Calculated properties

crystal, space group, system, functional, remark, result, expt.
Fe1 O5 P1 Zn1, No. 2, "neutral Fe-on-Zn antisite defect (Fe_Zn), 32-atom supercell", TASK, -, net spin magnetization integrated over the cell 4 Bohr magnetons; maximum site-projected spin moment 4.225 Bohr magnetons, -
Be1 Te2 Zn1, No. 122, "(110) slab, 6.2-Å-thick slab", TM, -, calculated band gap Eg 1.55 eV, -
CsH₂AsO₄ (caesium dihydrogen arsenate), No. 43, "Cl replacing O (Cl_O) (site 1 of 2), 1 out of 16", DFT (PBEsol), -, net spin magnetization integrated over the cell 1 Bohr magnetons; maximum site-projected spin moment 0.158 Bohr magnetons, -
Mg1 Pt2 Sr1 Ti1, No. 119, -, SevenNet-l3i5 (machine-learned potential), -, C44 18.01 GPa; Hill-averaged Poisson ratio 0.387; longitudinal sound speed in the polycrystalline material 3.507 km/s; polycrystalline transverse sound velocity 1.509 km/s; Debye temperature (elastic) 182.6 K, -
GeTe (germanium(II) telluride), -, two-dimensional (2D) nanosheet, DFT-LDA, -, IP 4.79 eV, -
LaYPS, R3m, "neutral Y vacancy, 52-atom cell, from the pure elements", OFR2, doubtful: it includes the strain energy of another functional's geometry, formation energy 3.78 eV, -
Ga1 Ge1 Mn2, No. 107, "(110) slab, 7.7-Å-thick slab", DFT (PBEsol), doubtful, calculated band gap Eg 0.00 eV, -
wolframite-type magnesium wolframate, No. 13, "S replacing O (S_O) (next to 1 W), 1 out of 16", HISS, -, calculated widest band gap in the vicinity of the Fermi level 4.029 eV; calculated HOMO-LUMO gap 4.029 eV, "undoped MgWO4 (wolframite, monoclinic, P2/c): band gap = 4.06 eV"
Al1 N6 Sc4 Y1, No. 10, "neutral Al-on-Sc antisite defect (Al_Sc) (site 2 of 2), 24-atom cell, chemical potentials of the pure elements", HSE06 hybrid DFT, doubtful: it includes the strain energy of another functional's geometry, formation energy 2.39 eV, -
C3 Hf2 Mo2, No. 2, "neutral Hf interstitial (Hfᵢ), 35-atom cell, chemical potentials of the pure elements", r2SCAN meta-GGA, -, formation energy 6.88 eV, -
Al1 Ca1 Cu2, No. 194, "(101̄0) slab, 7.3-Å-thick slab", PET-OMAD-S (machine-learned potential), -, specific surface energy 1.31 J/m², -
ReB2-type ruthenium diboride, -, -, DFT (PBEsol), -, average volume per atom 8.8 Å³/atom, RuB2 (Pmmn): volume = 8.97 Å³/atom (diffraction)
Al1 In6 P5 Sb2, No. 160, -, DFT (PBEsol), -, enthalpy of formation -0.14 eV atom⁻¹, -
BaFeRhAs2, I-4m2, "(100) surface, 4.0 Å film", HSE12, doubtful, work function Φ 4.30 eV, -
Ge4 O1 Se7, No. 1, -, r2SCAN meta-GGA, -, calculated band gap Eg 1.50 eV, -
Ca2 Hf1 N4 Ta1, No. 10, "neutral vacancy on the Ca sublattice (V_Ca) (site 2 of 2), 32-atom cell, chemical potentials of the pure elements", MACE-MPA-0 (machine-learned potential), -, formation energy 1.93 eV, -
cubic scandium(III) fluoride, -, -, PET-MAD-S 1.6 (machine-learned potential), -, Hill shear modulus 42.16 GPa; Young's modulus E in the Hill approximation 110.2 GPa; C11 151.3 GPa; C12 51.11 GPa; C13 82.77 GPa; C33 119.8 GPa, -
Fr1 Li3 S2, No. 164, -, HSE06 hybrid DFT, -, enthalpy of formation -1.09 eV atom⁻¹, -
Hf2 Pt1, No. 227, -, BLYP, doubtful: it includes the strain energy of another functional's geometry, enthalpy of formation -0.78 eV atom⁻¹, -
Rb2TeSeS4, P1, -, DFT (PBEsol), -, one-third of the trace of the high-frequency dielectric tensor 7.277; zero-frequency electronic refractive index (directional average) 2.698, -
Mo1 Ta7, No. 166, "(112̄0) slab, 9.2-Å-thick slab", DFT (PBEsol), -, work function Φ 4.82 eV, -
La1 Pt4 Zn1, No. 216, "neutral vacancy on the La sublattice (V_La), 24-atom supercell", HISS, -, DOS within ~0.4 eV of EF 0.495 states/eV per atom, -
In1 Mg2 Nb1 Rh4, No. 123, "Ge replacing In (Ge_In), 1 out of 4", r2SCAN meta-GGA, -, DOS within ~0.4 eV of EF 0.359 states/eV per atom, -
Ni1 Ru1 Si2 Ta2, No. 160, "(112̄0) slab, 10.2-Å-thick slab", optB86b-vdW, doubtful: it includes the strain energy of another functional's geometry, specific surface energy 2.67 J/m², -
Cs1 K1 N4 V2, No. 119, -, HSE06 hybrid DFT, -, average volume per atom 17.4 Å³/atom, -
Ba2 Li3 N4 Ta1, No. 15, "(001) slab, 14.4-Å-thick slab", r2SCAN meta-GGA, -, IP 3.01 eV, -
AgAl, Pmmn, "(001) surface, 9.4 Å film", r2SCAN meta-GGA, -, ⟨dNN⟩ 2.665 Å; geometric slab thickness excluding atomic radii 8.239 Å; smallest interatomic separation 2.635 Å, -
WTiO4, Pmc21, "(110) surface, 3.6 Å film", HSE06 hybrid DFT, doubtful: this k-mesh is coarse for a metal, IP 5.45 eV, -
Hf4 Ti1 Zr3, No. 31, "Sc replacing Zr (Sc_Zr) (site 1 of 2), 1 out of 12", r2SCAN meta-GGA, -, DOS within ~0.4 eV of EF 0.926 states/eV per atom, -
L12 TiCo3, Pm-3m, "(311) surface, 5.3 Å film", r²SCAN+rVV10, doubtful, work function Φ 4.20 eV, -
Fe2NiP, P1, "Os substituting for Fe (next to 7 Fe, 3 Ni and 4 P), 1 in 16", DFT (PBEsol), doubtful: it relaxed to a cell whose proportions differ from the given one's by over 8%, DOS within ~0.4 eV of EF 0.785 states/eV per atom; spin polarization P close to the Fermi level -21.59 %; net spin magnetization integrated over the cell 27.49 Bohr magnetons; maximum site-projected spin moment 2.220 Bohr magnetons, -
Co1 Fe3 Ni3 Pt1, No. 69, "neutral Fe-on-Ni antisite defect (Fe_Ni) (site 3 of 3), 32-atom supercell", r2SCAN meta-GGA, -, DOS within ~0.4 eV of EF 0.652 states/eV per atom; spin polarization P close to the Fermi level -61.71 %; net spin magnetization integrated over the cell 55.97 Bohr magnetons; maximum site-projected spin moment 3.172 Bohr magnetons, -